Calculated properties

Formula & Symmetry & Case & observed & Functional & Remark & Top optical phonon [cm-1] \\
\hline
CsCl-type CoSi & - & - & CoSi (P213): highest zone-centre phonon 420 cm⁻¹ (single crystal, infrared reflectivity) & SCAN & without LO-TO splitting & 262 \\
SbAlAs$_2$ & P3m1, trigonal & - & - & GGA-PBE & without LO-TO splitting & 237 \\
LuSi2NbO8 & I-4m2 & - & - & SevenNet-l3i5+D3(BJ) (machine-learned potential) & without LO-TO splitting & 1037 \\
rutile GeO$_2$ & P4$_2$/mnm, tetragonal & 16 GPa & GeO2 (rutile, P42/mnm) at ambient pressure: highest zone-centre phonon 870 cm⁻¹ (single crystal, nonpolarized backscattering Raman) & GGA-PBE & without LO-TO splitting & 871 \\
Fe$_3$Si & Pm-3m, cubic & at the lattice parameters of Fe$_3$Ge & - & r²SCAN & doubtful; without LO-TO splitting & 320 \\
ferroelectric NbLiO$_3$ & - & -2% uniaxial strain parallel to [1-100] & unstrained NbLiO3 (R-3): highest zone-centre phonon 738 cm⁻¹ (powder, Raman scattering) & GGA-PBEsol & without LO-TO splitting & 879 \\
WS$_2$ & P6$_3$/mmc, hexagonal & (0001) biaxial strain, ε = -2% & WS2 (P63/mmc): highest zone-centre phonon 438 cm⁻¹ (at 300 K, by infrared reflectance, on a pressed pellet) & PBE+D3(BJ) & without LO-TO splitting & 447 \\
vacancy-ordered double perovskite SnCs$_2$Cl$_6$ & Fm-3m, cubic & - & highest zone-centre phonon 308 cm⁻¹ (vacancy-ordered double perovskite, powder, Raman spectroscopy) & LDA & without LO-TO splitting & 291 \\
L12 Ag$_3$Mg & - & - & - & EAM (force field) & without LO-TO splitting & 275 \\
3C-SiC & F-43m & -1% uniaxial strain along [001] & unstrained SiC (3C (zinc blende), F-43m): highest zone-centre phonon 797.5 cm⁻¹ (292 K, FTIR reflectance) & MEAM (force field) & without LO-TO splitting & 1148 \\
SnCdO$_2$ & P4mm, tetragonal & 1 GPa & - & rev-vdW-DF2 & without LO-TO splitting & 467 \\
cubic CdTe & - & +1.6% uniaxial strain parallel to [001] & unstrained CdTe (F-43m): highest zone-centre phonon 141 cm⁻¹ (Raman scattering) & PW91 & without LO-TO splitting & 131 \\
PbCdTe2O6 & Pm & - & - & MACE-MPA-0 (machine-learned potential) & without LO-TO splitting & 703 \\
CdI2-type SnSe$_2$ & - & - & - & PBE+D3(BJ) & without LO-TO splitting & 241 \\
Al$_3$Ga$_2$BN$_6$ & P3m1, trigonal & - & - & MACE-MPA-0 (machine-learned potential) & without LO-TO splitting & 1031 \\
cubic perovskite TiMgO$_3$ & - & - & TiMgO3 (R-3): highest zone-centre phonon 714 cm⁻¹ (powder, 293 K, Raman spectroscopy) & GGA-PBEsol & without LO-TO splitting & 642 \\